NaCl-type calcium telluride, -1% biaxial strain in the (111) plane by vdW-DF -> average volume per atom 34 Å^3/atom; vs experiment: unstrained CaTe (Fm-3m): volume 31.93 Å³/atom (diffraction)
LiRhIn2 in Fm-3m by rSCAN -> average volume per atom 17 Å^3/atom